Computed values

Crystal & Symmetry & System & Functional & Computed E$_{g}$ (direct) [eV] & lab value \\
\hline
Zn$_{2}$SSe(11$\bar{2}$0) surface & #156 & 7.9 Å slab & PBEsol+D3(BJ) & 2.221 & - \\
K2NiF4-type barium orthostannate & - & - & PW91 & 3.506 & - \\
SnGeS$_{2}$ & #26 & sheet, 5-layer-thick film & HSE06@PBE & 1.109 & - \\
gamma-lithium aluminum oxide & - & - & revTPSS & 4.773 & - \\
HfO2 & Pbca & (001) surface, 10.1 Å film & DFT (r2SCAN) & 4.232 & bulk HfO2 (monoclinic, P21/c): smallest direct gap 5.61 eV (powder, 300 K, diffuse reflectance) \\
defect stannite zinc thiogallate(101) surface & - & 13.9 Å slab & DFT (r2SCAN) & 2.446 & - \\
BiSbSeTe$_{2}$ & #160 & sheet, 2-layer-thick film & r2SCAN+D3(BJ) & 0.709 & - \\
GaAl$_{2}$PAs$_{2}$ & #44 & - & HSE06@PBE & 2.282 & - \\
BiNbLi$_{2}$O$_{6}$(11$\bar{2}$0) surface & #148 & 5.3 Å slab & HSE06@PBE & 2.557 & - \\
Sn$_{3}$SiS$_{8}$ & #12 & - & rVV10 & 1.185 & - \\
In$_{3}$PAsSb & #44 & - & hybrid DFT (HSE06) & 0.439 & - \\
GaCsSe$_{3}$(010) surface & #14 & 12.8 Å slab & PBE0@PBE & 3.644 & bulk GaCsSe3 (monoclinic, one-dimensional chains with diselenide units, P21/c): band gap 2.17 eV (powder, UV/vis diffuse reflectance) \\